DFT results

crystal & symmetry & system & method & result & lab value \\
\hline
monoclinic Cs$_{3}$KAu$_{2}$AsP & Pm & (001) plane strained biaxially by +2%, remaining dimensions unchanged & HSE06 & computed VBM–CBM gap 1.48 eV & - \\
Ag8BC3 & Pm-3m & - & mBEEF & V/N 14.6 Å³ per atom & - \\
trigonal Ba$_{3}$HfZr$_{2}$O$_{9}$ & P$\bar{3}$m1 & - & GW (G0W0 from r²SCAN) & computed VBM–CBM gap 4.94 eV & - \\
tetragonal CsRbCaH$_{4}$ & I4mm & strained +3% in shear between [100] and [001] & HSE06 & computed VBM–CBM gap 4.14 eV & - \\
VSn2S6 & R-3 & - & HSE06+D3(BJ) & computed VBM–CBM gap 0.00 eV & - \\
tetragonal PbTiO$_{3}$ & - & - & HLE17 & computed direct gap E$_{g}$,dir 2.803 eV & - \\
Mg2Si & Fm-3m & -1.2% uniaxial strain along [001] & HSE06 & computed VBM–CBM gap 0.47 eV & unstrained Mg2Si (Fm-3m): band gap 0.77 eV (extrapolated to 0 K) \\
orthorhombic HfGeSi$_{2}$O$_{8}$ & Immm & - & r2SCAN & formation energy per atom -2.68 eV atom⁻¹ & - \\